DFT results

We ran DFT (LDA) on PbSiGe2(100) surface (space group Pmn2_1) (4.2 Å thick layer) and found that its calculated band gap is 0.4 eV.
When a V_S^0 center in a sheet of HfS2 (cell size N_atoms = 36) is calculated with DFT-PBE, the WF is 4.9 eV.
When a Ca_Y center (site 1 of 3) in Y3ScO6 (space group R3) (on 1 of 9 sublattice sites) is calculated with DFT-PBE, the total spin magnetic moment of the cell is 1 μB and the largest atomic spin magnetic moment is 0.193 μB.
We ran DFT-PBEsol on the (010) surface of Mg2Cu (space group Fddd) (4.5 Å film) (remark: doubtful) and found that its D(E) averaged from about 0.2 eV below to about 0.2 eV above E_F is 0.507 states/eV per atom.
We ran DFT-PBE on a V_Y^0 center in Y2GeSiO7 (space group Cm) (cell size N_atoms = 33) and found that its mean radial displacement of the defect's first coordination shell (positive outward) is 0.393 Å and its largest atomic shift in the host crystal is 0.737 Å.
We ran DFT-PBE on rutile GeO2(110) surface (6.3 Å thick layer) and found that its calculated minimum direct band gap is 1.746 eV. When bulk GeO2 (rutile, P42/mnm) is measured, the band gap is 4.68 eV (10 K, optical absorption).
We ran AM05 on a Mn_Ni center in NiCu2 (space group Fm-3m) (on 1 of 8 sublattice sites) (remark: doubtful: it includes the strain energy of another functional's geometry) and found that its substitutional energy is 0.6 eV.
We ran DFT-PBE on BaCdSbF(100) surface (space group P4/nmm) (4.6 Å thick layer) and found that its calculated minimum direct band gap is 0.684 eV.
We ran PBE+D3(BJ) on a neutral Te vacancy (site 1 of 3) in Zr2SeTe3 (space group P3m1) (24-atom cell) and found that its D(E) averaged from about 0.4 eV below to about 0.4 eV above E_F is 0.507 states/eV per atom.
When ordered PbHf0.5Ti0.5O3 (space group I4/m) is calculated with DFT (LDA), the ρ is 9.762 g/cm3, the mean NN distance is 2.092 Å, the length of lattice vector a is 5.590 Å, the cell length c is 8.022 Å and the mean separation ⟨d⟩ between lead and its 12 closest neighbors is 2.815 Å.
When fcc Ir (space group Fm-3m) is calculated with DFT-PBE (remark: doubtful: the average over energy may be far from the value at the Fermi level itself, and can even change the other way), the D(E) averaged from about 0.4 eV below to about 0.4 eV above E_F is 0.864 states/eV per atom.
When a V_O^0 center in antiperovskite Li3OCl (cell size N_atoms = 40) is calculated with DFT-r2SCAN, the mean radial displacement of the defect's first coordination shell (positive outward) is 0.070 Å and the largest atomic shift in the host crystal is 0.070 Å.
When GeSb2S4 (space group R3m) is calculated with DFT-r2SCAN, the calculated widest band gap in the vicinity of the Fermi level is 0.253 eV and the calculated E_gap (HOMO-LUMO) is 0.253 eV.
When CuAu-ordered Ga2PAs (space group P-4m2) is calculated with GFN1-xTB (tight binding), the bulk modulus K is 63 GPa.
We ran DFT (LDA) on a Ni_Pt center (next to 2 Li and 10 Pt) in LiPt7 (space group Fm-3m) (on 1 of 28 sublattice sites) and found that its D(E) averaged from about 0.4 eV below to about 0.4 eV above E_F is 1.056 states/eV per atom.
We ran MACE-MPA-0+D3(BJ) (machine-learned potential) on SnPtS4 (space group P2/m) and found that its bulk modulus K is 51 GPa.
We ran LAK on HfSnS2Se2 (space group Pm) (remark: doubtful: the gap is so narrow that the bands may be crossed or inverted) and found that its calculated minimum direct band gap is 1.023 eV.
When Sc2PtCdZn2 (space group Amm2) is calculated with PBE+rVV10L (remark: doubtful: it includes the strain energy of another functional's geometry), the E_form is -0.5 eV per atom.
When cubic InP(110) surface (space group F-43m) (4.2 Å thick layer) is calculated with HSE06@PBE, the calculated minimum direct band gap is 2.473 eV. Experimentally, bulk InP (zincblende, F-43m) has a band gap of 1.34 eV (300 K, direct).
We ran DFT-PBEsol on Ni2InSb (space group Pmn2_1) and found that its D(E) averaged from about 0.2 eV below to about 0.2 eV above E_F is 0.367 states/eV per atom.
When ordered Si0.5Ge0.5 (space group C2/c) is calculated with DFT-r2SCAN, the length of lattice vector a is 9.583 Å, the unit-cell parameter b is 6.800 Å, the cell length c is 6.787 Å, the ρ is 4.263 g/cm3, the mean NN distance is 2.372 Å and the β angle of the conventional unit cell is 134.8 deg.
We ran DFT-PBE on Si3Ge2Sn(11-20) surface (space group P3m1) (6.0-Å-thick slab passivated with hydrogen) and found that its calculated minimum direct band gap is 1.474 eV.
When CoPtSi2(100) surface (space group Pmn2_1) (6.8 Å thick layer) is calculated with DFT-r2SCAN, the D(E) averaged from about 0.2 eV below to about 0.2 eV above E_F is 0.496 states/eV per atom.
We ran DFT-r2SCAN on a La_Ba center in BaAlBO3F2 (space group P-62c) (16.7% La substitution) and found that its total spin magnetic moment of the cell is 1 μB and its largest atomic spin magnetic moment is 0.635 μB.
We ran RPBE on CaHfIrZn(110) surface (space group F-43m) (9.4 Å thick layer) and found that its WF is 2.1 eV.
When Pb substituting for Lu in LuScB2S6 (space group R-3) (1 in 4) is calculated with HSE03, the calculated widest band gap in the vicinity of the Fermi level is 1.961 eV and the largest atomic spin magnetic moment is 0.114 μB.
When ordered Mg0.5Zn0.5O (space group P3m1) is calculated with DFT-PBE, the length of lattice vector a is 3.298 Å and the cell length c is 20.84 Å.
When a sheet of ordered Hf0.75Ti0.25S2 (space group P-3m1) (3-layer) is calculated with DFT-PBE, the ionization energy is 6.3 eV.
When a Cu_i^0 center in ilmenite-type LiNbO3 (cell size N_atoms = 40) is calculated with revPBE, the total spin magnetic moment of the cell is 0.981 μB and the largest atomic spin magnetic moment is 0.193 μB.
When W2Ta (space group P-3m1) is calculated with PET-MAD-S 1.6 (machine-learned potential), the E_form is -0.1 eV per atom.
We ran PET-OMat-S (machine-learned potential) on V2NbTa2C5 (space group Immm) and found that its lowest zone-centre optic mode frequency (negative when imaginary) is 95.00 cm⁻¹.
When zinc-blende AlAs is calculated with DFT-PBE, the highest zone-center phonon frequency of the computed cell is 375.9 cm⁻¹.